First-principles data

With r2SCAN meta-GGA, we obtain for HfGeO4 (Cmmm) a volume of 11.0 Å³/atom. Experimentally, HfGeO4 (I41/a) has a volume of 10.34 Å³/atom (diffraction).
Calculations on Ba₂CoCuO₆ (#164) with DFT (PBEsol) yield a volume of 13.2 Å³/atom.